Computed values

1. MgSc5N6 (C2/m), (010) surface, 4.7 Å film: HSE06 DOS near E_F (about ±0.2 eV) 0.304 states/eV per atom
2. In5P4As (R-3m): PBEsol (remark: doubtful) DOS near E_F (about ±0.2 eV) 0.450 states/eV per atom
3. Ti2Ag (I4/mmm), substitutional Re on the Ti site (ReTi), substitution level 1/18: r2SCAN unit-cell parameter a 2.837 Å, length of lattice vector c 12.56 Å, avg. dopant–NN distance (12 neighbors) 2.839 Å, relative variation of the volume per atom -1.347 %
4. CsMgBr3 (P63/mmc), (10-10) surface, 19.6 Å film: LDA E_vac − E_CBM 2.11 eV
5. CaF2 (Pnma): HSE06 unit-cell parameter a 5.969 Å, b-axis length 3.596 Å, length of lattice vector c 7.011 Å; vs measured: a = 6.018, b = 3.614, c = 7.023 Å (single crystal, single-crystal X-ray diffraction, on the paper's own axes)
6. Sc4C2SSe (P-6m2), (11-20) surface, 8.6 Å thick film: PBEsol ionization energy 4.14 eV
7. MgTiIrGa (F-43m), (110) surface, 15.3 Å thick film: HSEsol+SOC calculated VBM–CBM gap 0.00 eV
8. BaSrW2O8 (I-4m2), (100) surface, 11.8 Å thick film: HISS+SOC ionization energy 9.00 eV
9. MnCoPtGa, (110) surface slab, t ≈ 8 Å, outermost Co atoms replaced with Fe: SOGGA DOS near E_F (about ±0.2 eV) 0.840 states/eV per atom, spin polarization P close to the Fermi level -38.68 %, maximum local spin moment 3.623 μB
10. KIO3 (R3c), Cd substituting for K, 1 in 6: PET-OMat-S (machine-learned potential) energy of substitution 2.40 eV
11. TaW2N3 (P3m1), neutral W vacancy (VW) (site 1 of 4), 48-atom supercell: HSE06 DOS near E_F (about ±0.4 eV) 0.348 states/eV per atom
12. In2Te3 (Cm), Sb substituting for Te (3-fold site), 1 in 21: mBEEF (remark: doubtful: it includes the strain energy of another functional's geometry) energy of substitution 1.11 eV